DFT results

crystal  symmetry  system  method  calculated bandgap [eV]  experimental value
hexagonal SbSe2  P6_3/mmc  -  HSE06+D3(BJ)  0.00  -
C18H4F4N4S4  P-1  at 3 GPa  HISS  1.87  -
orthorhombic Ag5Cu3  Amm2  -0.8% uniaxial strain parallel to [010]  r2SCAN meta-GGA  0.00  -
hexagonal CsPbGeO3F  P-6m2  -  GW (G0W0@HSE06)  5.10  -
monoclinic Cd3BeS2Te2  Pm  (001) plane strained biaxially by +1.5%  LC-ωPBE  6.08  -
monoclinic Nb2NiBi  P2_1/m  (010) plane strained biaxially by +1%  HSEsol+SOC  0.00  -
monoclinic magnesium metavanadate  C2/m  -  B3LYP  4.28  -
orthorhombic Sn2Cd3S3Se2  Imm2  -  HSE06 hybrid DFT  1.24  -
orthorhombic YMoN3  Ama2  -  rSCAN  1.26  -
orthorhombic Sn2MgO3  Pmn2_1  +2% biaxial strain parallel to (001), zero out-of-plane strain  DFT (PBEsol)  1.21  -
monoclinic In5GaSe6  Cm  (001) plane strained biaxially by -1%  HSE06+D3  1.48  -
orthorhombic Fe2Pd3Ni3  Pmmm  (001) plane strained biaxially by -2%  HSE06 hybrid DFT  0.00  -
Sc2Se3  Fddd  +1.5% uniaxial strain along [001]  DFT (PBEsol)  0.36  unstrained Sc2Se3 (Fddd): band gap 2.13 eV
tetragonal Hf4Pt4TlInSb2  I-4  -  HSE06 hybrid DFT  1.18  -
trigonal CoAgSn2  P-3m1  -  r2SCAN meta-GGA  0.00  -
X2 phase yttrium orthosilicate  -  +2% biaxial strain parallel to (001), zero out-of-plane strain  r2SCANh  6.09  unstrained Y2SiO5 (C2/c): optical gap 6.69 eV (8 K)